compound	space group	case	theory	result	experimental value
monoclinic Pb4Cd2S3Se3	C2/m	under uniaxial strain of +0.75% in the [010] direction	HSE06 hybrid DFT	V/N 25.9 Å^3/atom	-
cubic VRe	Pm-3m	-	GGA-PBEsol	average DOS within approximately ±0.2 eV of the Fermi level 0.482 states/eV per atom; Fermi-surface average of v_F 5.187 10⁵ m/s; Hill shear modulus 150.4 GPa; Young's modulus E in the Hill approximation 388.2 GPa; elastic modulus C11 542.5 GPa; elastic modulus C12 191.7 GPa	-
orthorhombic Eu2Mg2SiGe	Pmc2_1	-	GGA-PBEsol	average DOS within approximately ±0.4 eV of the Fermi level 2.346 states/eV per atom; degree of spin polarisation around E_F 94.74 %; Hill shear modulus 37.09 GPa; Young's modulus E in the Hill approximation 89.87 GPa; maximum local spin moment 6.813 μ_B; Poisson's ratio from the Hill-averaged bulk and shear moduli 0.211	-
ZrGeO4	I41/a	at 10 GPa	PET-OMAD-S (machine-learned potential)	bulk modulus K 262 GPa	ZrGeO4 (I41/a): bulk modulus 238 GPa (high-pressure angle-dispersive powder X-ray diffraction)
rhombohedral BaCrF6	R-3m	-0.5% (0001) biaxial strain	r2SCAN meta-GGA	maximum local spin moment 1.782 μ_B; energy difference ΔE with respect to the unstrained lattice 0.258 meV per atom; mean in-plane stress σ_∥ (positive = tensile) -0.699 GPa	-
orthorhombic Y2Rh4Al3Ga	Amm2	-	GGA-PBEsol	polycrystalline longitudinal sound velocity 5.149 km/s; transverse elastic wave velocity in the polycrystal 2.530 km/s; Debye temperature Θ_D from the average sound velocity 326.1 K	-
tetragonal Mo2CuAl	I4/mmm	constrained to the V2CuAl lattice	r2SCAN meta-GGA	average DOS within approximately ±0.2 eV of the Fermi level 0.454 states/eV per atom; Fermi-surface average of v_F 6.101 10⁵ m/s; polarization-averaged intraband plasma energy 6.485 eV; intraband plasma energy for polarisation parallel to the basal plane 7.164 eV; Drude plasma energy ħω_p along the c axis 4.850 eV; directionally averaged resistivity–mean free path product 8.373 10⁻¹⁶ Ω m²	-
tetragonal Pd2Si	I4/mmm	-	TPSS	V/N 15.3 Å^3/atom	Pd2Si (P-62m): volume 13.94 Å³/atom (diffraction)